Simulation summary

At the PET-MAD-S 1.6+D3(BJ) (machine-learned potential) level, antimony sulfide bromide (SbSBr) (space group Pnma) (+1.2% equibiaxial strain in (100)) shows a volume of 27.2 Å³/atom. Measurements on unstrained SbSBr (Pnma) find a volume of 26.01 Å³/atom (diffraction).
At the PBE level, ordered CuSe$_{0.5}$Te$_{0.5}$ (space group P$\bar{6}$m2) ([0001] axis strained uniaxially by -1.6%) shows a volume of 19.0 Å³/atom.